{"formula": "MgWRh₂", "sg": "P4/mmm, tetragonal", "case": "biaxially strained by +3% in the (100) plane", "xc": "hybrid DFT (HSE06)", "calculated bandgap energy [eV]": 0.00}
{"formula": "Zn₄Se₃S", "sg": "P-43m, cubic", "xc": "vdW-DF3-opt2", "formation enthalpy [eV atom⁻¹]": -0.72}
{"formula": "Cd₄Al₂PNO₄", "sg": "Cm, monoclinic", "xc": "TASK", "calculated bandgap energy [eV]": 1.29}
{"formula": "TiSiO₄", "sg": "Cmmm, orthorhombic", "case": "under +1.5% shear between [010] and [001]", "xc": "BLYP", "calculated bandgap energy [eV]": 1.08}
{"formula": "LaHCl₂", "sg": "R3m, rhombohedral", "xc": "rVV10", "remark": "without LO-TO splitting", "maximum zone-center phonon frequency (no LO-TO splitting) [cm⁻¹]": 1073}
{"formula": "Ga₂Al₃N₅", "sg": "I4/mmm, tetragonal", "case": "under +2.4% shear between [110] and [001]", "xc": "DFT (r2SCAN)", "⟨dNN⟩ [Å]": 2.035, "shortest Ga–X distance (X in the first shell) [Å]": 2.058, "maximum first-shell bond length around gallium [Å]": 2.082}
{"formula": "AuIn5S4Se4", "sg": "P-42m", "xc": "DFT (r2SCAN)", "formation enthalpy [eV atom⁻¹]": -0.63}
{"formula": "Ta₂WNb", "sg": "F-43m, cubic", "xc": "PET-OMAD-S (machine-learned potential)", "B0 [GPa]": 192}
{"formula": "SrCaSb2N2", "sg": "Pm", "xc": "r2SCAN+D3(BJ)-ATM", "calculated bandgap energy [eV]": 0.00}
{"formula": "ZnCd₃Te₄", "sg": "P3m1, trigonal", "xc": "DFT-PBEsol", "remark": "without LO-TO splitting", "maximum zone-center phonon frequency (no LO-TO splitting) [cm⁻¹]": 180}
{"formula": "RbAu", "sg": "Fm-3m, cubic", "xc": "DFT-PBEsol", "volume per atom [Å3/atom]": 40.5, "measured": "RbAu (Pm-3m): volume = 34.64 Å³/atom (diffraction)"}
{"formula": "NaBaSb", "sg": "F-43m", "xc": "SCAN0", "calculated minimum direct band gap [eV]": 2.904}